First-principles data

* Nb<sub>2</sub>InO<sub>6</sub> [C2/m]: OFR2 theoretical E<sub>gap</sub> 0.00 eV
* C<sub>18</sub>H<sub>10</sub>Cl<sub>2</sub>O<sub>2</sub>S<sub>2</sub> [P-1], at 1 GPa: evGW0@PBEsol theoretical E<sub>gap</sub> 2.91 eV; vs experimental value: C18H10Cl2O2S2 (P-1) at ambient pressure: optical gap 2.08 eV (295 K, optical spectroscopy)
* ordered Na<sub>0.8</sub>Li<sub>0.2</sub>I [R-3m], +2% biaxial strain in the (11-20) plane, other dimensions held: BLYP theoretical E<sub>gap</sub> 3.83 eV
* CdCu<sub>4</sub>O<sub>5</sub> [I4/mmm]: vdW-DF-C09 theoretical E<sub>gap</sub> 0.00 eV
* Ag<sub>4</sub>Fe<sub>2</sub>Sn<sub>2</sub>Se<sub>7</sub>S [Pm]: HSE12s theoretical E<sub>gap</sub> 1.23 eV
* WSeS [Imm2]: HSE06+D3 theoretical E<sub>gap</sub> 1.56 eV; vs experimental value: WSeS (P3m1): optical gap 1.9 eV (film, 1 layer, 0 K, photoluminescence)
* GeSi<sub>5</sub> [C222]: SG4 theoretical E<sub>gap</sub> 0.26 eV
* In3ScO6 [R-3]: HSE06 theoretical E<sub>gap</sub> 3.42 eV
* TiS<sub>2</sub> (titanium disulfide) [C2/m]: HSE06+D3(BJ) theoretical E<sub>gap</sub> 1.05 eV; vs experimental value: TiS2 (C6, P-3m1): optical gap 0.7 eV (298 K, Ti1+xS2, x near 0)
* BaSbAs<sub>2</sub> [C2/m], at 1 GPa: HSE06 theoretical E<sub>gap</sub> 0.00 eV
* stibnite antimony trisulfide [Pnma]: HSE06+D3 theoretical E<sub>gap</sub> 1.86 eV; vs experimental value: band gap 1.7 eV (orthorhombic stibnite, single crystal, optical absorption)
* Ta<sub>3</sub>MoN<sub>2</sub> [P3m1], -1.5% biaxial strain in the (0001) plane: HSE06 theoretical E<sub>gap</sub> 0.00 eV